First-principles data

r²SCAN gives ZrNiCu2As2 (zirconium nickel copper arsenide) [P-3m1] a volume of 14.6 Å³ per atom. r²SCAN gives ReWSiB [Cmcm] a volume of 11.8 Å³ per atom. r²SCAN gives the Ca-Pd-Al compound CaPdAl2 [Cmcm] a volume of 20.0 Å³ per atom. r²SCAN gives the Sc-Mg compound ScMg2 [I4/mmm] a volume of 22.9 Å³ per atom. r²SCAN gives BaCu2AsF [R-3m] a volume of 18.5 Å³ per atom. r2SCAN+rVV10 gives wulfenite (lead(II) molybdate) a volume of 14.7 Å³ per atom. Measurements on PbMoO4 (I41/a) find a volume of 14.88 Å³/atom (diffraction). r²SCAN predicts that Sr2ClF3 [P-3m1] has a volume of 17.5 Å³ per atom. BEEF-vdW gives the Zr-Pd compound Zr7Pd13 [C2/m] a volume of 17.9 Å³ per atom. r2SCAN+rVV10 predicts that ZrGeTe3 [R3m] has a volume of 29.5 Å³ per atom. GGA-PBE gives CsCo2P2 (cesium cobalt phosphide) [I4/mmm] (no spin) a volume of 20.1 Å³ per atom. r²SCAN gives Sr2RuH6 [Fm-3m] a volume of 12.2 Å³ per atom. Experimentally, it has a volume of 12.19 Å³/atom (diffraction). r2SCAN+rVV10 predicts that ZnAl2O(BO3)2 [R32] has a volume of 11.7 Å³ per atom. r²SCAN gives TmTa3S6 (thulium tantalum sulfide) [R32] a volume of 19.6 Å³ per atom. r2SCAN+rVV10 gives TaReO6 (tantalum rhenium oxide) [R-3] a volume of 12.7 Å³ per atom. r²SCAN predicts that PbTaF7 [P21] has a volume of 17.9 Å³ per atom. r²SCAN predicts that Dy4Te3S4 [C2/m] has a volume of 27.7 Å³ per atom. r2SCAN+U predicts that Ba2CoMnO6 (barium cobalt manganese oxide) [C2/m] has a volume of 13.5 Å³ per atom. r2SCAN+rVV10 gives KBrCl2 [Pnma] a volume of 27.7 Å³ per atom. r²SCAN gives calcium ferrite-type HfScNaO4 a volume of 12.1 Å³ per atom. r²SCAN predicts that LaPdGe [P4/nmm] has a volume of 23.0 Å³ per atom. r²SCAN gives PrFe2P2 (praseodymium iron phosphide) [I4/mmm] a volume of 16.5 Å³ per atom. r2SCAN+rVV10 predicts that LiPaO3 (lithium protactinium oxide) [Cmcm] has a volume of 11.3 Å³ per atom. r2SCAN+U gives NaBiMoO6 (sodium bismuth molybdenum oxide) [R3] a volume of 13.1 Å³ per atom. r²SCAN predicts that LuSc3N4 (lutetium scandium nitride) [R-3m] has a volume of 11.8 Å³ per atom. r²SCAN gives TlBiF4 (thallium bismuth fluoride) [P4/mmm] a volume of 17.6 Å³ per atom. r²SCAN gives YNaSiSe4 [Ama2] a volume of 25.7 Å³ per atom. r2SCAN+D4 gives CdSb2O4 [Pbcn] a volume of 17.2 Å³ per atom. r²SCAN predicts that Ti2N2S [P-3m1] has a volume of 12.1 Å³ per atom. r²SCAN predicts that Er8Li2H8S9 [P63/mmc] has a volume of 14.5 Å³ per atom. GGA-PBEsol gives Ce4H7N7 [Cm] a volume of 10.7 Å³ per atom. r2SCAN+rVV10 gives cubic barium tin oxide [Pm-3m] a volume of 14.0 Å³ per atom. When it is measured, the volume is 13.87 Å³/atom (diffraction). r²SCAN predicts that Cs5GdO4 [Pmmn] has a volume of 29.1 Å³ per atom.